Simulation summary

triclinic C₁₀H₂₄Cu₂N₄O₈ (P1̄), P = 0.5 GPa by r²SCAN+D3(BJ) (remark: not the ground state; doubtful: two programs disagree under rVV10) -> average electron effective mass 5.16 m_e
cubic NbPt₂ (Fd3̄m) by rSCAN (remark: doubtful: it includes the strain energy of another functional's geometry) -> enthalpy of formation -0.30 eV/atom
La4BiSe2S (Fmmm) by vdW-DF2 (remark: doubtful: it includes the strain energy of another functional's geometry) -> enthalpy of formation -1.75 eV/atom
Zr2Sn (P63/mmc) by OFR2 -> enthalpy of formation -0.53 eV/atom
PbSnO3 (R-3c), at 6 GPa by hybrid DFT (HSE06) -> theoretical Eg (direct) 4.194 eV [experimental value: PbSnO3 (Fd-3m) at ambient pressure: band gap 2.8 eV (powder, UV-vis diffuse reflectance)]
Sr2CoZnO2Se2 (P3m1) by mBEEF -> V/N 20.9 Å3/atom
monoclinic PtPd₂Se₆ (C2/m) by PET-OMAD-S (machine-learned potential) (remark: doubtful: it includes the strain energy of another functional's geometry) -> enthalpy of formation -0.35 eV/atom
trigonal selenium, [112̄0], [0001] shear strain component = +3% by r²SCAN+D3(BJ) (remark: doubtful: it relaxed to a cell whose proportions differ from the given one's by over 8%) -> average electron effective mass 0.22 m_e
monoclinic niobium(V) oxide (C2/m), [001], [010] shear strain component = +1.5% by DFT-PBEsol -> theoretical energy band gap 2.61 eV [experimental value: unstrained Nb2O5 (phase not stated): band gap 3.49 eV (approximate)]
monoclinic SrEuGa₈ (C2/m) by DFT (r2SCAN) -> theoretical energy band gap 0.00 eV
Ni2Ag6In (Immm) by DFT-PBEsol -> lowest zone-centre optic mode frequency (negative when imaginary) 80.72 cm^-1
tetragonal calcium indium sulfide (I422) by AK13 -> theoretical Eg (direct) 3.339 eV [experimental value: CaIn2S4 (Fd-3m): optical gap 2.03 eV (powder, direct, hydrothermal microspheres, UV-Vis DRS Tauc plot)]
tetragonal Sc₄SiGeO₁₀ (I4̄m2), [110], [001] shear strain component = +3% by WC -> theoretical energy band gap 2.53 eV
MgCuSe2 (P-6m2) by PET-MAD-S 1.6 (machine-learned potential) -> enthalpy of formation -0.70 eV/atom
monoclinic HfZrVTe₆ (Cm), non-spin-polarized by r²SCAN+D3(BJ) -> density of states N(E) averaged over approximately EF ± 0.4 eV 0.664 states/eV per atom, energy relative to the solution obtained from ferromagnetic initial spins 498.2 meV per V atom
monoclinic Au₄CoSn₂S₇ (C2) by optB86b-vdW (remark: not the ground state; doubtful: the result may owe much to the strain of another method's geometry) -> directional harmonic mean hole mass ⟨1/mh*⟩⁻¹ 4.600 m_e